Simulation summary

[r2SCAN] gamma-Ba4Ta2O9 in P63/m: volume = 17.7 Å³ per atom; vs measured: volume 17.83 Å³/atom (diffraction)
[r2SCAN] orthorhombic BaSi2O5(001) in Cmce: ionization potential = 7.78 eV
[r2SCAN] orthorhombic FePtB (iron platinum boride) in Cmcm, (010) surface plane, slab: large: E_ads(F) from r2SCAN = -0.07 eV
[r2SCAN] tetragonal intermetallic Mn2Rh3Bi in P4/nmm: E_form = -0.31 eV per atom
[PBEsol] hexagonal Hf6Sn3C4 (hafnium tin carbide) in P-6m2: volume = 16.2 Å³ per atom
[RPBE] trigonal RhPtSb2 (rhodium platinum antimonide) in P-3m1, (10-10) surface plane: H adsorption energy (RPBE) = -0.05 eV, S adsorption energy (RPBE) = -0.01 eV, difference in energy of adsorption (H minus S) at the GGA-RPBE level = -0.04 eV
[r2SCAN+rVV10] orthorhombic intermetallic NbPt2 in Immm: modulus of elasticity in shear = 120 GPa, modulus of elasticity in tension = 314 GPa
[r2SCAN] tetragonal intermetallic Li2Ni2Al3 in I4/mmm: volume = 13.6 Å³ per atom
[HSE06] In2AlN3 in Cmc21: theoretical energy band gap = 2.10 eV
[r2SCAN] orthorhombic NiCuSb2 (nickel copper antimonide) in Pnnm: theoretical energy band gap = 0.00 eV
[r2SCAN] triclinic ScHf6TaGe16 (scandium hafnium tantalum germanide) in P1: volume = 17.7 Å³ per atom
[HSE06] orthorhombic NaLi3TiTeSe3 in Pnma: theoretical energy band gap = 2.72 eV